First-principles data

Task: estimate the PET-OMAD-S+D3(BJ) (machine-learned potential) result for InGaSSe in P3m1.
Answer: cell volume per atom 23.4 A^3/atom

Task: estimate the GGA-PBEsol result for H6 La1 Na1 Os1 in #216.
Answer: cell volume per atom 10.6 A^3/atom

Task: estimate the N12 result for B2 N1 P1 in #156 (biaxially strained by +2% in the (101̄0) plane).
Answer: cell volume per atom 8.8 A^3/atom

Task: estimate the HSE result for N2 Nb1 Ti2 W1 in #99.
Answer: cell volume per atom 12.2 A^3/atom

Task: estimate the BEEF-vdW result for In1 Y2 Zn1 in #139.
Answer: cell volume per atom 25.1 A^3/atom

Task: estimate the r²SCAN+SOC result for SrCu2Sn2 in C2/m.
Answer: cell volume per atom 22.3 A^3/atom

Q: What does GGA-PBEsol give for wurtzite CdTe in P63mc (+1% uniaxial strain along [0001])?
A: The cell volume per atom is 34.4 A^3/atom.
Experiment gives unstrained CdTe (F-43m) a volume of 34.01 Å³/atom (diffraction).

Q: What does r²SCAN give for Al3 Pt1 Ti2 in #156?
A: The cell volume per atom is 16.2 A^3/atom.